{"compound": "ordered Si₀.₅Ge₀.₅", "space_group": "Cm, no. 8", "experimental value": "Si0.5Ge0.5 (alloy, amorphous): optical gap 1.43 eV (film, hydrogenated a-Si,Ge:H, about 50 at.% Ge, magnetron sputtered, Tauc plot)", "method": "GGA-PBE", "theoretical band gap [eV]": 0.56}
{"compound": "Si", "space_group": "P6₃/mmc, no. 194", "experimental value": "Si (cubic, Fd-3m): band gap 1.09 eV (300 K)", "method": "GGA-PBE", "theoretical band gap [eV]": 0.00}
{"compound": "ordered Ga₀.₇₅Al₀.₂₅N", "space_group": "Cm, no. 8", "experimental value": "Ga0.75Al0.25N (alloy, P63mc): band gap 3.95 eV (film, 106 nm, 300 K, spectroscopic ellipsometry)", "method": "GGA-PBE", "theoretical band gap [eV]": 2.52}
{"compound": "La₂GeSiO₇", "space_group": "Cm, no. 8", "system": "on the lattice of In2GeSiO7", "method": "optB88-vdW", "theoretical band gap [eV]": 4.32}
{"compound": "LaYAl₂S₆ (lanthanum yttrium aluminum sulfide)", "space_group": "R32, no. 155", "system": "+2.4% biaxial strain in the (0001) plane", "method": "HSE06@PBE", "theoretical band gap [eV]": 2.40}
{"compound": "ordered Hf₀.₇₅Ti₀.₂₅O₂", "space_group": "Pmmm, no. 47", "method": "HSE", "theoretical band gap [eV]": 3.87}
{"compound": "HfVSe₄ (hafnium vanadium selenide)", "space_group": "Pc, no. 7", "system": "+1.5% biaxial strain in the (001) plane", "method": "DFT-LDA", "theoretical band gap [eV]": 0.00}
{"compound": "Sr₃ZnHF₇", "space_group": "Amm2, no. 38", "method": "revPBE+D3(BJ)", "theoretical band gap [eV]": 3.03}